First-principles data

formula, space group, system, theory, result, lab value
BaHgIn3, I4mm, -, r2SCAN, density 7.69 g cm⁻³; E_hull (compound itself excluded from the hull) -8 meV atom⁻¹; atomization energy per atom 2.45 eV per atom; density of states at the Fermi level 0.38 per eV per atom, -
MgMnNi3Cu, R3m, -, r2SCAN, cell volume per atom 12.7 Å3/atom, -
IrO2, P42/mnm, -, r2SCAN, bulk modulus K 299 GPa, -
Mn3Ti3O8, R-3m, -, r2SCAN, site magnetic moment (max.) 4.11 Bohr magnetons; magnetic polarization J 0.22 T; spin polarization ratio at the Fermi energy (absolute value) 100 %; min(E_non-FM) − EFM -31 meV per magnetic atom, -
rhombohedral YOF, R-3m, start: r²SCAN, G0W0 from r²SCAN, minimum direct gap from r²SCAN-based G₀W₀ 7.56 eV; G₀W₀/r²SCAN gap difference Eg(direct) − Eg(fundamental) 0.00 eV, band gap = 7.2 eV (powder)
MnSnO2, Cc, -, r²SCAN+U, density 5.40 g cm⁻³; E_hull (compound itself excluded from the hull) 227 meV atom⁻¹, -
HoS2, P21/c, -, PBE, bulk modulus K 83 GPa, -
LuNiC, P42/mmc, -, r2SCAN, modulus of elasticity in shear 71 GPa; Young's modulus 185 GPa, -
NiTi3N4, Pm-3m, -, r2SCAN, calculated bandgap energy 0.00 eV, -
Li5SbO5, C2/m, -, r²SCANh, calculated bandgap energy 4.88 eV, -
Cu2FeCrO4, R-3m, -, r²SCAN+U, cell volume per atom 11.2 Å3/atom, -
Li2LuAg, Fm-3m, -, r2SCAN, cell volume per atom 18.5 Å3/atom, -
Cs2Au2Se3, C2/c, -, r²SCAN+rVV10, density 6.44 g cm⁻³; E_hull (compound itself excluded from the hull) 10 meV atom⁻¹; atomization energy per atom 3.24 eV per atom, -
LaVO3, Imma, -, r²SCAN+U, net magnetic moment μ 0.00 μB/atom, -
LiScFe2Ge2, Pmn21, -, r2SCAN, site magnetic moment (max.) 2.73 Bohr magnetons; magnetic polarization J 0.00 T; spin polarization ratio at the Fermi energy (absolute value) 0.0 %; min(E_non-FM) − EFM -76 meV per magnetic atom, -
Rb2LiAlF6, R-3m, -, r²SCAN0, cell volume per atom 13.2 Å3/atom, -